Calculated properties

We ran MACE-MPA-0 (machine-learned potential) on VMoN2 (No. 187) (+0.5% strain applied along the [11-20] axis) and found that its energy relative to the unstrained cell is 0.274 meV/atom and its uniaxial stress, positive in tension is 1.934 GPa.
We ran PET-OMat-S (machine-learned potential) on ordered Sn0.75Si0.25O2 (No. 47) (-2% (010) biaxial strain) and found that its energy relative to the unstrained cell is 14.14 meV/atom and its mean in-plane stress, positive in tension is -10.30 GPa.
When Gd2Rh12As7 (P-3) is calculated with PBE+U, the volume is 16.1 Å³ per atom.
We ran DFT-PBE on TiCoNiSi3 (R3m) (+2% biaxial strain in the (0001) plane) and found that its lattice constant a is 3.918 Å, its lattice constant c is 19.20 Å, its density is 4.874 g/cm³, its mean distance to the nearest neighbour is 2.358 Å, its shortest distance from Ni to its first shell of neighbours is 2.385 Å and its longest distance from Ni to its first shell of neighbours is 2.506 Å.
We ran revPBE on vacancy-ordered double perovskite cesium hexaiodostannate(IV) and found that its computed smallest direct gap is 0.346 eV.
We ran PBE+rVV10L on lithium bismuthate (LiBiO3) (No. 167) and found that its volume is 12.4 Å³ per atom.
We ran GFN1-xTB (tight binding) on ordered Ga0.125Al0.875As (No. 12) (-0.75% strain applied along the [100] axis) (remark: doubtful: it relaxed to a cell whose proportions differ from the given one's by over 8%) and found that its volume is 17.0 Å³ per atom.
We ran DFT-PBEsol on CSiO4 (No. 4) and found that its mean distance from the C site to its 4 nearest neighbours is 1.402 Å.
We ran DFT-PBE on B20 manganese monogermanide (+1.5% (001) biaxial strain) and found that its net moment is 1.02 μB per atom. When unstrained MnGe (B20, P213) is measured, the saturation moment per atom is 0.95 μB (in a saturating field, 5 K, approximate; field-induced technical saturation above about 13 T, helimagnet, magnetization curves).
When Ge3Si3C (Cm) (+2% uniaxial strain along [001]) is calculated with AM05, the density of states within about 0.4 eV of the Fermi level is 0.082 states/eV per atom.
We ran MACE-MPA-0 (machine-learned potential) on SrHfSi3O9 (No. 188) and found that its shear modulus (Hill average) is 52.21 GPa, its Young's modulus (Hill average) is 134.0 GPa, its elastic constant C11 is 163.0 GPa, its elastic constant C12 is 61.42 GPa, its elastic constant C13 is 72.43 GPa and its elastic constant C33 is 194.8 GPa.
When Pd2AgCu (No. 225) is calculated with DFT-PBEsol, the lowest optical phonon at the zone centre (negative if imaginary) is 144.4 cm⁻¹.
We ran PET-OMAD-S (machine-learned potential) on B20 cobalt monosilicide (No. 198) (remark: without LO-TO splitting) and found that its top optical phonon is 435 cm⁻¹. Experimentally, it has a highest zone-centre phonon of 420 cm⁻¹ (single crystal, infrared reflectivity).
We ran SevenNet-0 (machine-learned potential) on CoNi3Ge2Si2 (No. 99) (remark: without LO-TO splitting) and found that its top optical phonon is 395 cm⁻¹.
We ran DFT-r2SCAN on InBNSb (No. 156) (-1.2% (0001) biaxial strain) (remark: without LO-TO splitting) and found that its top optical phonon is 847 cm⁻¹.
We ran DFT-PBEsol on hexagonal zinc(II) selenide (+3% (0001) biaxial strain) (remark: doubtful) and found that its static permittivity is 10.8. In the lab, unstrained ZnSe (phase not stated) shows a static permittivity of 9.1 (single crystal, low frequency, cubic).
When an atomically thin sheet of HfZrSiGeTe8 is calculated with HSE06@PBE, the electron affinity is 3.66 eV.
We ran DFT-PBE on GaAlNAs (No. 25) (same cell size and shape as GaAlNP) and found that its bulk modulus is 129 GPa.
We ran DFT-PBEsol on VNiSi (No. 216) and found that its lowest optical phonon at the zone centre (negative if imaginary) is 282.6 cm⁻¹.
When Mo2Sn2S7Se (No. 156) is calculated with MACE-MPA-0 (machine-learned potential) (remark: doubtful: it includes the strain energy of another functional's geometry), the energy of formation is -0.35 eV per atom.
We ran DFT-r2SCAN on LuScTa2O8 (P2) (remark: doubtful: it includes the strain energy of another functional's geometry) and found that its energy of formation is -3.49 eV per atom.
We ran DFT-PBEsol on LuBiAl2O6 (No. 123) and found that its mean electron mass is 0.32 electron masses.
We ran PW91 on InLiO (P4/mmm) (at 10 GPa) and found that its density of states within about 0.2 eV of the Fermi level is 0.137 states/eV per atom.
When Mg3InGaO6 (No. 160) is calculated with SevenNet-l3i5 (machine-learned potential), the bulk modulus is 128 GPa.
When Ge3Sn (R3m) (+1.5% uniaxial strain along [11-20]) is calculated with DFT-PBE, the lattice constant c is 20.76 Å, the density is 5.143 g/cm³, the mean distance to the nearest neighbour is 2.549 Å, the shortest distance from Ge to its first shell of neighbours is 2.497 Å, the longest distance from Ge to its first shell of neighbours is 2.689 Å and the mean transverse strain is -0.339 %.
When an atomically thin sheet of In4Te2SeS (uniaxially strained by +0.75% along a shortest lattice vector) is calculated with DFT (LDA) (remark: doubtful), the ionization potential is 5.52 eV.
When NaNbO2S (P4/mmm) (at 20 GPa) is calculated with GW (G0W0 from PBEsol), the computed band gap is 1.55 eV.
When PtNiGa2 (P4/mmm) (+2.4% biaxial strain in the (001) plane) is calculated with DFT-PBE, the density of states within about 0.2 eV of the Fermi level is 0.499 states/eV per atom.
We ran PET-OMAD-S (machine-learned potential) on MgZn2O3 (P3m1) (+1.5% biaxial strain in the (0001) plane) and found that its volume is 12.0 Å³ per atom.
When Zn2PBr (No. 160) is calculated with DFT (LDA), the volume is 21.9 Å³ per atom.
We ran DFT-PBE on Sn2Ge2Se2TeS (No. 6) (remark: doubtful: it includes the strain energy of another functional's geometry) and found that its energy of formation is -0.25 eV per atom.
We ran DFT (LDA) on ordered CdTe0.75Se0.25 (No. 215) (-1.5% (111) biaxial strain) and found that its lattice constant a is 6.289 Å, its density is 6.087 g/cm³, its mean distance to the nearest neighbour is 2.674 Å, its shortest distance from Se to its first shell of neighbours is 2.627 Å, its longest distance from Se to its first shell of neighbours is 2.628 Å and its strain normal to the (111) plane is 1.341 %.